Calculated properties

| Crystal | Symmetry | System | lab value | Method | Remark | Result |
|---|---|---|---|---|---|---|
| cubic Ni<sub>2</sub>InGe | Fm-3m | - | - | DFT (PBE) | - | mean atomic volume 14 Å³/atom |
| orthorhombic Ga<sub>3</sub>AlP<sub>2</sub>Sb<sub>2</sub> | Pmm2 | - | - | SevenNet-0 (machine-learned potential) | without LO-TO splitting | highest Γ-point phonon frequency 365 cm⁻¹ |
| B-Ta<sub>2</sub>O<sub>5</sub> | - | - | Ta2O5 (Pmmm): volume 12.73 Å³/atom (diffraction) | DFT-LDA | - | mean atomic volume 12 Å³/atom |
| CoMnAs2 | Pmn21 | at 8 GPa | - | DFT (PBEsol) | - | DOS within ~0.2 eV of E<sub>F</sub> 0.783 states/eV per atom; spin polarisation of the electronic states near the Fermi level -64.50 %; highest spin magnetic moment among all atomic sites 1.182 μ_B |
| ferroelectric LiNbO<sub>3</sub> | R3c | - | - | SCAN | - | hole effective mass (harmonic mean over directions) 1.934 m0 |
| ZrSiC2 | R3m | - | - | AM05 | - | calculated band gap E<sub>g</sub> 0.9 eV |
| cubic PdNi | Pm-3m | - | - | r2SCAN meta-GGA | - | DOS within ~0.2 eV of E<sub>F</sub> 0.925 states/eV per atom; avg. Fermi velocity v<sub>F</sub> 4.080 10⁵ m/s; spin polarisation of the electronic states near the Fermi level -73.44 %; highest spin magnetic moment among all atomic sites 0.944 μ_B |
| monoclinic Ti<sub>3</sub>NiSi<sub>4</sub> | Pm | - | - | AM05 | - | formation energy -0.7 eV/atom |